Calculated properties

In experiments on FeSi (P213), the smallest direct gap is 0.08 eV (single crystal, 4.2 K, infrared reflectivity and THz spectroscopy). We ran DFT-PBE on epsilon-FeSi (P213) and found that its calculated minimum direct band gap is 0.174 eV. When substitutional P on the S site (site 3 of 5) in Hf<sub>3</sub>ZrS<sub>5</sub>Se<sub>3</sub> (Pm, No. 6) (1 out of 10) is calculated with MACE-MPA-0+D3(BJ) (machine-learned potential), the substitutional energy is 2.27 eV. We ran DFT-PBEsol on TaWMoP<sub>3</sub> (Amm2, No. 38) and found that its a-axis length is 3.214 Å, its unit-cell edge length b is 3.237 Å, its c lattice constant is 16.86 Å, its ρ is 10.49 g/cm3, its ⟨d<sub>NN</sub>⟩ is 2.459 Å and its shortest interatomic distance is 2.445 Å. When PbTe (Fm-3m) is measured, the ionisation energy is 4.9 eV (photoemission threshold). When the (110) surface plane of PbTe (Fm-3m, No. 225) (18.1 Å thick) is calculated with DFT (LDA), the E<sub>vac</sub> − E<sub>VBM</sub> is 4.87 eV. When Mg<sub>2</sub>CdZnS<sub>3</sub>O (Pm, No. 6) is calculated with DFT-PBEsol, the longitudinal sound velocity v<sub>l</sub> (polycrystalline) is 5.299 km/s, the transverse wave speed c<sub>T</sub> in a polycrystalline solid is 2.431 km/s and the elastic-constant Debye temperature T<sub>D</sub> is 302.9 K. When a free-standing 2D crystal of MoSSe (Cm, No. 8) (1 monolayer) is calculated with PBE+D3(BJ), the electron affinity (EA) is 3.96 eV. We ran RPBE on the (111) surface of Ir2P (Fm-3m) (9.7 Å film) (remark: doubtful: it includes the strain energy of another functional's geometry) and found that its surface energy is 1.91 J/m2. When the (11-20) surface plane of BeSnAs<sub>2</sub> (R3m, No. 160) (7.9 Å thick) is calculated with DFT (LDA), the electron affinity (EA) is 4.81 eV.